First-principles data

Within DD-r²SCANH, Na4CsH5 (R-3m) is found to have a calculated minimum vertical band gap of 4.342 eV.
Within B3PW91, layered LiNbO2 (+1.5% axial strain in the [1-100] direction) is found to have a calculated minimum vertical band gap of 2.695 eV.
When unstrained NaInO2 (R-3m) is measured, the band gap is 3.85 eV (powder, diffuse reflectance). Within hybrid DFT (HSE06), NaInO2 (R-3m) (ε = -2.4% along [1-100], all other strain components zero) is found to have a calculated minimum vertical band gap of 3.747 eV, an E_strain of 5.902 meV atom⁻¹ and a stress along the uniaxial loading direction (positive for tension) of -6.041 GPa.
BaPb2GaO4F (I4/mcm) was studied in DFT (r2SCAN), where its calculated minimum vertical band gap equals 2.441 eV.
Within HSE06@PBE, Mo4Te7Se (Cm) (-3.6% biaxial (100) strain at constant perpendicular cell length) is found to have a calculated minimum vertical band gap of 1.146 eV.
Within hybrid DFT (HSE06), SrHfSe3 (Amm2) (at the lattice parameters of BaHfSe3) is found to have a calculated minimum vertical band gap of 1.482 eV and a 50th-percentile optical transition energy of 4.230 eV.
C3H7AsO2 (P-1) was studied in MGGAC, where its calculated minimum vertical band gap equals 5.006 eV.
Within HSE06+D3(BJ), C8H6Se2 (P21/c) is found to have a calculated minimum vertical band gap of 3.287 eV, a Hill shear modulus of 3.42 GPa, a VRH Young's modulus of 9.26 GPa and a VRH Poisson's ratio of 0.355.
Pb2P2O7 (C2/m) was studied in DFT (r2SCAN), where its calculated minimum vertical band gap equals 3.635 eV.
Al2PSb (I-42d) (-1.6% axial strain in the [100] direction) was studied in GLLB-SC, where its calculated minimum vertical band gap equals 2.161 eV.
C22H17N (C2) (at 4 GPa) was studied in r²SCAN+D3(BJ)-ATM (remark: doubtful: the cell isn't fully relaxed), where its calculated minimum vertical band gap equals 2.835 eV.
In experiments on CdZn3O4 (alloy, P63mc), the band gap is 2.46 eV (film, near-band-edge luminescence). Within DFT (r2SCAN), CdZn3O4 (R-3m) is found to have a calculated minimum vertical band gap of 0.889 eV.
Within DFT-PBEsol, Na2CdGeSe2Te2 (Fmm2) (remark: doubtful: the gap is so narrow that the bands may be crossed or inverted) is found to have a calculated minimum vertical band gap of 0.326 eV.
Within hybrid DFT (HSE06), Ca2SnGeO6 (I4/m) is found to have a calculated minimum vertical band gap of 3.908 eV and a 50th-percentile optical transition energy of 11.23 eV.
RbKSnCl6 (I-4) was studied in RS-DDH+SOC, where its calculated minimum vertical band gap equals 5.570 eV.
Within HISS+SOC, BaTl2Se2O8 (R-3m) is found to have a calculated minimum vertical band gap of 5.920 eV, a harmonic average of the effective mass of holes over crystal directions of 3.286 m₀, a Hill shear modulus of 4.64 GPa, a VRH Young's modulus of 13.16 GPa, a single-crystal elastic constant C11 of 34.64 GPa and a single-crystal elastic constant C12 of 32.61 GPa.